Simulation summary

Ba2ScTaO6 [P4/mmm], +0.5% uniaxial strain along [100] | rSCAN | volume: 14.0 Å³ per atom
Ga2 Se1 Te1 [R3m] | PET-OMAD-S+D3(BJ) (machine-learned potential) | volume: 25.3 Å³ per atom
Al1 Se4 Ta1 [P-6m2] | GGA-PBEsol (remark: doubtful: it includes the strain energy of another functional's geometry) | formation energy: -0.57 eV per atom
silver monofluoride [I4/mmm] | vdW-DF | density of states within about 0.2 eV of the Fermi level: 0.260 states/eV per atom | mean Fermi velocity: 2.135 10⁵ m/s
Ca2AlTaO6 [P4/mmm] | GW (G₀W₀@PBE) | theoretical band gap: 3.30 eV
Al1 Mo2 Re2 Zn1 [Cm], (100) plane strained biaxially by +1.2% | PET-OMAD-S (machine-learned potential) | volume: 14.6 Å³ per atom
Ba2 O6 Ru1 Ti1 [P4/mmm] | GGA-PBEsol | volume: 12.5 Å³ per atom
zinc-blende gallium(III) nitride [F-43m] | B3PW91 | theoretical band gap: 2.99 eV; vs experiment: band gap = 3.3 eV (cubic)
Fe3 Ga1 N1 [Pm-3m] | LAK (remark: doubtful: a missing or small moment may come from starting with too little spin, or none) | density of states within about 0.2 eV of the Fermi level: 0.659 states/eV per atom
Al1 Ta1 [R-3m] | LDA | density of states within about 0.2 eV of the Fermi level: 0.653 states/eV per atom | mean Fermi velocity: 4.731 10⁵ m/s
hexagonal Laves phase NbFe2, (0001) plane strained biaxially by -1.5% | GGA-PBEsol (remark: doubtful) | density of states within about 0.4 eV of the Fermi level: 1.264 states/eV per atom | spin polarisation near the Fermi level: 3.94 % | largest spin moment on one atom: 0.834 μB | energy relative to the unstrained cell: 9.476 meV/atom | mean in-plane stress, positive in tension: -8.082 GPa
Al1 B1 N2 [P-4m2], -3.6% (001) biaxial strain, out-of-plane dimension fixed | LDA | electron effective mass: 0.49 electron masses
Al6 As3 P2 Sb1 [Cm], at the lattice parameters of Ga6P2As3Sb | HSE06 | theoretical smallest direct gap: 1.785 eV
molybdenum ditelluride, freestanding sheet | PBE0@PBE | ionization energy: 5.33 eV
As3 Ga4 P1 [Cm], (001) plane strained biaxially by -1% | r2SCAN+D3(BJ) | hole mass (harmonic mean over directions): 0.204 m_e | energy relative to the unstrained cell: 2.080 meV/atom | mean in-plane stress, positive in tension: -1.560 GPa
Cd4 Mg3 Se1 Te6 [Cm], (001) plane strained biaxially by -2% | GGA-PBEsol | volume: 32.1 Å³ per atom
Au [Im-3m] | r²SCAN | volume: 17.6 Å³ per atom; vs experiment: Au (Fm-3m): volume = 16.88 Å³/atom (293 K, diffraction)
S7 Se1 W4 [Cm] | GGA-PBE | hole mass (harmonic mean over directions): 0.647 m_e
Ga5AlAs6 [P3m1] | GGA-PBE | theoretical band gap: 0.32 eV
As1 In2 Sb1 [P-4m2] | RPBE+D3 | lowest optical phonon at the zone centre (negative if imaginary): 40.91 cm⁻¹
FeB-type zirconium monosilicide | GGA-PBEsol | density of states within about 0.2 eV of the Fermi level: 0.269 states/eV per atom
lithium manganese(III) oxide [P2/c] | PBE+U | magnetic moment: 0.00 μB per atom
Mn2 O6 Sn1 Zr1 [R3] | GGA-PBE | theoretical smallest direct gap: 1.153 eV
ilmenite cadmium metastannate, under uniaxial strain of +0.8% in the [0001] direction | GGA-PBEsol | volume: 13.1 Å³ per atom